## MgPb4S2Se3 (11-20) surface [R3m], 4.2 Å film
vdW-DF2 results
remark: doubtful: the cells may differ in a second way, such as a distortion that only some of them made, so their differences needn't come from the stated change
EA: 3.17 eV

## InO4Pd2 [C2/c], Sn_In, 1 in 4
DFT (r2SCAN) results
D(E) averaged from about 0.4 eV below to about 0.4 eV above EF: 0.187 states/eV per atom

## Ba4BrHN2 [R-3m]
evGW@r2SCAN results
theoretical largest energy gap near the Fermi level: 2.280 eV
theoretical E_gap (HOMO-LUMO): 2.280 eV

## Al2Ga3InMn6 [Cm]
DFT-PBEsol results
atomic volume: 13.4 Å³ per atom

## AsB3P2 (11-20) surface [P3m1], 8.1 Å film
hybrid DFT (HSE06) results
EA: 4.72 eV

## YSi2 (yttrium disilicide) [P6/mmm], Be_Si, 1 in 16
v2-sregTM results
D(E) averaged from about 0.4 eV below to about 0.4 eV above EF: 0.502 states/eV per atom

## Al9NbTi2 [I4/mmm], Hf_Ti, 1 in 8
DFT-PBEsol results
remark: doubtful: it relaxed to a cell whose proportions differ from the given one's by over 8%
D(E) averaged from about 0.4 eV below to about 0.4 eV above EF: 0.347 states/eV per atom

## ordered W0.5Mo0.5S1.5Se0.5 [C2/m], two-dimensional structure, 3 layers
r2SCAN+rVV10 results
hole effective mass (harmonic mean over directions): 0.831 m_e

## LaP2Y (10-10) surface [R-3m], 10.6 Å film
DFT (r2SCAN) results
surface energy σ: 1.73 J m⁻²

## Pb6S5Te (110) surface [P2/m], 7.3 Å film
hybrid DFT (HSE06) results
EA: 3.87 eV

## ordered Cd0.5Zn0.5S0.5Se0.5 (010) surface [Pm], 14.1 Å film
DFT (r2SCAN) results
IP: 6.01 eV

## gamma-nickel orthosilicate
DFT (LDA) results
largest atomic spin magnetic moment: 1.536 μ_B
experimental value: Ni2SiO4 (Pnma): ordered moment = 2.03 μB (for Ni, 2 K, neutron powder diffraction)

## FeGe2NbSc [C2/m]
r2SCAN+rVV10 results
atomic volume: 15.9 Å³ per atom

## Zr3Ir [Pm-3n]
DFT-PBEsol results
D(E) averaged from about 0.4 eV below to about 0.4 eV above EF: 1.181 states/eV per atom

## SnTe4Ti [I-4], Sb_Sn, 1 in 5
DFT-PBEsol results
energy of substitution: 0.60 eV

## Föppl-structure lithium peroxide
hybrid DFT (HSE06) results
theoretical largest energy gap near the Fermi level: 4.441 eV
theoretical E_gap (HOMO-LUMO): 4.441 eV
experimental value: optical gap = 3.0 eV (powder, 295 K, UV/Vis diffuse reflectance)